First-principles data

Crystal; Symmetry; System; Method; Remark; Result; measured
Sr₄MoO₆; R3̄c; compare: mixture; LDA against the same mixture relaxed again; -; formation energy with respect to competing phases (LDA) 66 meV per atom; -
Y4As3; I-43d; (310) surface; r²SCAN+D4; -; specific surface energy 1.15 J/m²; -
Hf₃TiN; C2/m; -; r²SCAN; -; bulk modulus B0 144 GPa; -
Ag₇InAl₈S₁₆; I4̄; -; r²SCAN; -; E_f -0.88 eV/atom; -
kusachiite (copper bismuth oxide); -; neutral V_O; GGA-PBEsol; -; change in net spin moment caused by a single vacancy 0.26 Bohr magnetons; -
La₃RuTl; P6₃/m; -; r²SCAN; -; E_f -0.46 eV/atom; -
(110) MoBe₁₂ surface; I4/mmm; -; r²SCAN; -; electron work function 4.90 eV; -
CaMn2Bi2; P21/m; (11-1) surface; band alignment (HSE06, as a correction to r²SCAN+rVV10); about 0.4 eV more on a face of like energy; HSE06 conduction band offset relative to GaAs for the most stable surface 0.20 eV; -
HoRuGa₃; Pm3̄m; -; r²SCAN+rVV10; -; volume 16.9 Å3/atom; -
NiAlW₂O₈; P1; -; r²SCAN+U; -; "density 7.79 g/cm^3; E_hull (compound itself excluded from the hull) 48 meV per atom"; -
hexagonal tungsten carbide; -; isolated La impurity; r²SCAN; -; "solution energy of La on the W site 6.88 eV; W-site substitutional solution enthalpy of La at solute saturation 7.58 eV; La_W defect relaxation volume ΔV_rel 11.2 Å^3; La–vacancy binding energy for La on the W site 2.09 eV"; -
Tm₂GaTe; Cmcm; -; r²SCAN; -; "G 45 GPa; Young's modulus E 111 GPa"; -
InAl₂As₃; Cc; Mg_In; a hydrogen-like model (on r²SCAN+rVV10's band mass); a hydrogen-like estimate; "acceptor energy level EA measured from the top of the valence band 0.04 eV; depth of the deepest CTL from the closest band edge 0.04 eV"; -
Rh6Ga19; C2/m; -; r²SCAN; -; volume 16.0 Å3/atom; -
ScFeB4; Pbam; interstitial Ne; r²SCAN; -; "interstitial neon binding energy -7.23 eV; relaxation volume Ω_rel of an interstitial neon atom 16.1 Å^3; ΔM_tot of the cell on adding one Ne atom 4.02 Bohr magnetons"; -
LiCoSn4; I4/mcm; -; r²SCAN+rVV10; -; A({001})/A_total from the Wulff construction 10.7 %; -
Tl8PbSnTe6; I4/m; -; the study of doping limits (r²SCAN+rVV10, against HSE06's band edges); -; "CBM energy minus n-type Fermi-level pinning energy 0.46 eV; E_pin(p-type) − E_VBM -0.16 eV"; -
orthorhombic silicon diarsenide; -; -; r²SCAN; -; electronic dielectric permittivity εel (r2SCAN meta-GGA) 9.98; -
Li₈Nb₂O₉; P1̄; -; HSE; -; magnetization M 0.00 μB/atom; -
(110) BaSrLaBiO₆ surface; P1̄; -; r²SCAN+rVV10; -; specific surface energy 1.09 J/m²; -
(100) barium metaniobate surface; Pmma; -; r²SCAN; -; specific surface energy 0.82 J/m²; -
(301) CaAg₅In surface; Pnma; -; r²SCAN; -; electron work function 3.83 eV; -
CuPt₂Se₄; P2/m; -; r²SCAN+rVV10; -; "G 34 GPa; Young's modulus E 90 GPa"; -
Sn15GeO32; Fmmm; -; r²SCANh; -; volume 11.8 Å3/atom; -
(331) Zr₂IrZn surface; Fm3̄m; -; r²SCAN; -; specific surface energy 1.43 J/m²; -
BaHf(BO3)2; R-3c; -; DD-RSH-CAM with spin-orbit coupling; -; calculated DD-RSH-CAM minimum direct gap minus fundamental gap 0.00 eV; -
Sn₇Ge₁₆WO₄₈; C2; -; r²SCAN; -; "density 5.12 g/cm^3; E_hull (compound itself excluded from the hull) 97 meV per atom; cohesion energy 4.94 eV/atom"; -
CsDySe₂; R3̄m; -; r²SCAN; 4f moments left out; magnetization M 0.00 μB/atom; -
(001) Y₂IrGa₃ surface; Pmc2₁; -; r²SCAN+rVV10; -; specific surface energy 1.56 J/m²; -
Y4SiS3; I4/mmm; -; r²SCAN+rVV10; -; magnetization M 0.00 μB/atom; -
scheelite-type zirconium germanate; -; -; r²SCAN+rVV10; -; volume 10.4 Å3/atom; volume 10.41 Å³/atom (diffraction)
Pb2TiO4; Pnma; -; HSE; -; "calculated Eg (direct) 3.96 eV; bandgap calculated with spin–orbit coupling (SOC) 3.25 eV"; -